DFT results

Q: What does PBEsol give for ZrIn3 intermetallic (space group I4/mmm) (biaxially strained by +2.4% in the (001) plane)?
A: The theoretical bandgap energy is 0.0 eV.

Q: What does LAK give for HfTaAu intermetallic (space group P4/nmm)?
A: The theoretical bandgap energy is 0.0 eV.

Task: estimate the HSE06+D3(BJ) result for 2H-tungsten diselenide (+4.5% [11-20]/[0001] shear strain).
Answer: theoretical bandgap energy 1.5 eV
In the lab, unstrained WSe2 (P63/mmc) shows a band gap of 1.22 eV (indirect).

Task: estimate the HSE06 result for Zr4NiCu (space group I422).
Answer: theoretical bandgap energy 0.0 eV

Task: estimate the HSE06 result for V2Ta3CN4 (space group P-6m2).
Answer: theoretical bandgap energy 0.0 eV

Q: What does MS2 give for InSnSb (indium tin antimonide) (space group F-43m)?
A: The theoretical bandgap energy is 0.0 eV.

Task: estimate the r²SCAN+rVV10 result for HfZrPtS6 (hafnium zirconium platinum sulfide) (space group Cm).
Answer: theoretical bandgap energy 1.3 eV

Task: estimate the HSE06 result for magnesium metasilicate post-perovskite (space group Cmcm) (uniaxially strained by +2% along [010], zero transverse strain).
Answer: theoretical bandgap energy 6.8 eV
As measured, unstrained MgSiO3 (enstatite, Pbca) has a band gap of 8.8 eV (300 K, normal-incidence specular reflectance).

Task: estimate the HSE06 result for CaIrRh intermetallic (space group Imma) (cell parameters taken from SrIrRh).
Answer: theoretical bandgap energy 0.0 eV

Task: estimate the HSE12s result for CsCl-type iron monosilicide (biaxially strained by -2% in the (110) plane).
Answer: theoretical bandgap energy 0.0 eV
As measured, unstrained FeSi (cubic B20, P213) has a band gap of 0.07 eV (single crystal, infrared reflectivity).

Task: estimate the HSE06 result for ordered In0.25Ga0.75N (space group Pm).
Answer: theoretical bandgap energy 2.2 eV
As measured, In0.25Ga0.75N (alloy, P63mc) has a band gap of 2.55 eV (film, 105 nm, 295 K, optical transmission).

Task: estimate the evGW@r²SCAN result for Ca2SnPb3Te6 (calcium tin lead telluride) (space group C2).
Answer: theoretical bandgap energy 1.2 eV

Task: estimate the WC result for Be2Ge2P3Sb (space group C2).
Answer: theoretical bandgap energy 0.4 eV

Q: What does PBEsol give for Al3GaN3P (space group Amm2)?
A: The theoretical bandgap energy is 0.0 eV.

Task: estimate the r2SCAN result for In4GaP4Sb (space group Imm2) (at 3 GPa).
Answer: theoretical bandgap energy 0.7 eV

Q: What does HSE06 give for InGa4AlSb6 (space group P3m1) (-3% uniaxial strain along [11-20])?
A: The theoretical bandgap energy is 0.4 eV.

Q: What does r2SCAN give for BaSrLaNbO6 (space group Cm)?
A: The theoretical bandgap energy is 3.8 eV.

Q: What does rev-vdW-DF2 give for TiNbMoSi (titanium niobium molybdenum silicide) (space group P4mm) (cell parameters taken from TiNbMoGa)?
A: The theoretical bandgap energy is 0.0 eV.

Q: What does r2SCAN give for InGaAl2N4 (space group R3m) (-3.6% biaxial strain in the (0001) plane, other dimensions held)?
A: The theoretical bandgap energy is 1.4 eV.

Q: What does QSGW give for CdI2-type hafnium disulphide?
A: The theoretical bandgap energy is 2.3 eV.
Experimentally, HfS2 (P-3m1) has a band gap of 2.0 eV (indirect).

Task: estimate the SCAN result for CuAl5 intermetallic (space group P-3m1).
Answer: theoretical bandgap energy 0.0 eV

Task: estimate the PBEsol result for Ti2MnFePt4 (space group Cmmm).
Answer: theoretical bandgap energy 0.0 eV

Q: What does HSE06 give for RbKAg2Te2 (space group P-3m1)?
A: The theoretical bandgap energy is 1.3 eV.

Q: What does r²SCAN+SOC give for Pt4SiP (space group R-3m)?
A: The theoretical bandgap energy is 0.0 eV.